Crystal  Symmetry  System  observed  Functional  Remark  Result
rubidium sodium oxide RbNaO  P4/nmm, #129  under an applied pressure of 1.5 GPa  -  WC  -  volume per atom 20.8 Å3/atom
Ag2CoSn intermetallic  Pm, #6  -  -  PBEsol  -  volume per atom 16.4 Å3/atom
magnesium lanthanum yttrium oxide MgLaYO4  I4mm, #107  in the MgLaScO4 lattice  -  r2SCAN  -  direction-averaged hole mass mh (harmonic mean) 2.336 m_e
norsethite BaMgC2O6  R-3c, #167  -  -  r2SCAN  doubtful: it includes the strain energy of another functional's geometry  total-energy difference E − E_R-3m -0.85 meV atom⁻¹
Mn2Pd intermetallic  P-3m1, #164  -  -  PBEsol  doubtful  heat of formation 0.10 eV/atom
FeSb  Cmcm  -  -  PBEsol  -  volume per atom 16.8 Å3/atom
niobium tungsten sulfide NbW3S8  Imm2, #44  -  -  rev-vdW-DF2  -  heat of formation -1.03 eV/atom
Ti2Ta2Si3Ge  Pmm2, #25  +1.2% isotropic strain within the (001) plane  -  MACE-MPA-0 (machine-learned potential)  -  volume per atom 16.0 Å3/atom
Mo3Ru3Al5  Cm  -2.4% biaxial strain in the (001) plane  -  LDA  -  calculated energy band gap 0.00 eV
rock-salt NaBr  -  -  volume 26.64 Å³/atom (diffraction)  rSCAN  -  volume per atom 26.3 Å3/atom
cooperite (PtS)  -  strained +5.4% in shear between [110] and [001]  unstrained PtS (tetragonal, B17, P42/mmc): optical gap 0.8 eV (polycrystal)  HSE06@PBE  -  calculated energy band gap 1.55 eV
K2SbNbO6  Pmm2, #25  -  -  PBEsol  -  effective mass of electrons 0.25 m_e
Sn  Pm-3m  -  -  WC  -  density of states within about 0.2 eV of the Fermi energy 0.598 states/eV per atom; Fermi velocity averaged over the Fermi surface 13.04 10⁵ m/s
CdHgO2  P4/mmm  +0.75% uniaxial strain along [100]  -  PBEsol  -  calculated energy band gap 0.00 eV
yttrium scandium aluminum nitride YScAlN3  C2/m, #12  -  -  PBEsol  -  heat of formation -1.59 eV/atom
ZnAl2Se4  I-4  -2% uniaxial strain along [001]  -  PET-OMat-S (machine-learned potential)  without LO-TO splitting  top zone-centre optical mode 360 cm^-1
tungsten telluride WTe2  -  2D sheet  -  MACE-MPA-0 (machine-learned potential)  -  mean in-plane stiffness (2D Young's modulus) 98.33 N/m
VMnZn intermetallic  Ama2, #40  -  -  RPBE  -  volume per atom 13.4 Å3/atom
lanthanum aluminum oxide LaAlO3  C2/m, #12  -  LaAlO3 (perovskite, R-3c): formation enthalpy -1801.6 kJ/mol, or -3.7345 eV/atom (298 K)  PBE  -  heat of formation -2.95 eV/atom
thallium gallium sulfide TlGaS2  P3m1, #156  -  -  MACE-MPA-0+D3(BJ) (machine-learned potential)  -  incompressibility 28 GPa
MnI2O6  P21, #4  -  -  PBE+U  -  total magnetic moment per atom 0.00 μB per atom
Cd2TeSe  Cm, #8  -  -  r2SCAN  -  effective mass of electrons 0.09 m_e
cobalt tin silicide Co3Sn3Si  Cm, #8  +1% isotropic strain within the (001) plane  -  PET-OMAD-S (machine-learned potential)  -  volume per atom 16.3 Å3/atom
scandium indium aluminum nitride Sc2InAlN4  C2/m, #12  -  -  PET-OMat-S+D3(BJ) (machine-learned potential)  -  volume per atom 10.9 Å3/atom
MnCoPd3Ni3 intermetallic  P-4m2, #115  +2% axial strain in the [001] direction  -  PBEsol  -  unit-cell edge length a 3.639 angstrom; c lattice constant 7.547 angstrom; theoretical density 10.12 g/cm3; average nearest-neighbour interatomic distance 2.538 angstrom; shortest Co nearest-neighbour distance 2.517 angstrom; longest center-to-vertex distance in the Co coordination polyhedron 2.573 angstrom
Cd6As3Bi  R-3m  -  -  LDA  -  density of states within about 0.2 eV of the Fermi energy 0.418 states/eV per atom
cubic perovskite KTaO3  -  +2.4% isotropic strain within the (111) plane  -  MACE-MPA-0 (machine-learned potential)  -  lowest ω_opt(Γ) (< 0 if imaginary) -145.4 cm^-1
LiIn  Fd-3m  -  -  RPBE  -  heat of formation -0.26 eV/atom
Ni2P2S3Se3  R3, #146  -  -  rev-vdW-DF2  -  heat of formation -0.23 eV/atom
Cr2O3  R-3c  -0.5% biaxial strain in the (11-20) plane  unstrained Cr2O3 (R-3c): volume 9.65 Å³/atom (diffraction)  PET-OMat-S (machine-learned potential)  -  volume per atom 10.2 Å3/atom
lanthanum iron oxide LaFeO3  Pm-3m, #221  in the LaAlO3 lattice  unstrained LaFeO3 (orthorhombic perovskite, Pnma): saturation moment per atom 0.0088 μB (single crystal, in a saturating field, weak ferromagnetic moment of canted antiferromagnet)  AM05  -  total magnetic moment per atom 0.51 μB per atom
scandium indium gallium oxide Sc2InGaO6  P-6m2, #187  -  -  MACE-MPA-0+D3(BJ) (machine-learned potential)  -  single-crystal elastic constant C44 80.31 GPa; Hill-averaged Poisson ratio 0.333; isotropic aggregate VP 7.053 km/s; polycrystalline transverse sound velocity 3.528 km/s; Debye temperature from elastic constants 512.0 K